First-principles data

[PET-MAD-S 1.6 (machine-learned potential)] zircon-type HfSiO₄, +3.6% uniaxial strain along [100], other dimensions held: lowest optical phonon frequency at Γ (imaginary shown as negative) = 143.5 cm^-1
[r²SCANh] MgZrO3 (space group P4mm): calculated energy gap = 3.48 eV
[DFT (PBE)] ScTaO₄ (space group #119) (remark: without LO-TO splitting): ω_max(Γ) = 662 cm^-1
[r2SCAN meta-GGA] NaFeNb₂O₆ (space group #123): net spin moment = 0.32 Bohr magnetons per atom
[MACE-MPA-0+D3(BJ) (machine-learned potential)] Al2PAs (space group R3m): cell volume per atom = 21.4 Å³ per atom
[r2SCAN meta-GGA] jadeite (NaAlSi2O6) (space group C2/c), -1.5% biaxial strain in the (001) plane: a-axis lattice constant = 9.286 Å, b = 8.428 Å, c lattice constant = 5.245 Å, theoretical density = 3.417 g/cm3, ⟨dNN⟩ = 1.703 Å, min. Si–1NN distance = 1.589 Å [lab value: NaAlSi2O6 (C2/c): a = 9.428, b = 8.565, c = 5.226 Å (single crystal, single-crystal X-ray diffraction, on the paper's own axes); unstrained NaAlSi2O6 (jadeite, C2/c): density = 3.3 g/cm³ (specific gravity)]
[PET-OMAD-S (machine-learned potential)] BaCaW2O8 (space group I-4), -1% biaxial strain in the (001) plane: cell volume per atom = 14.6 Å³ per atom
[HSE06 hybrid DFT] GeSb₂Te₄, two-dimensional (2D) nanosheet, on the lattice of SnSb2Te4 (remark: doubtful: the step to a band edge, which was taken from another method's bands, may not hold here): calculated min. direct gap = 1.043 eV
[MS2] CdHgSSe (space group #25), +1.2% biaxial strain in the (001) plane: cell volume per atom = 27.5 Å³ per atom
[r²SCAN+D3(BJ)] beta-BiI (space group #12), +1.2% biaxial strain in the (100) plane (remark: doubtful): reciprocal of the direction-averaged inverse hole effective mass = 0.444 m_0
[DFT (PBE)] rhombohedral Al₄C₃ (space group #166), +2% uniaxial strain along [0001], other dimensions held: calculated energy gap = 1.27 eV [lab value: unstrained Al4C3 (R-3m): band gap = 2.0 eV (approximate value)]
[DFT (PBE)] Mg₇Ti (space group #187): average DOS within approximately ±0.2 eV of the Fermi level = 0.654 states/eV per atom, spin polarization near the Fermi level = 7.95 %, maximum site-projected spin moment = 1.013 Bohr magnetons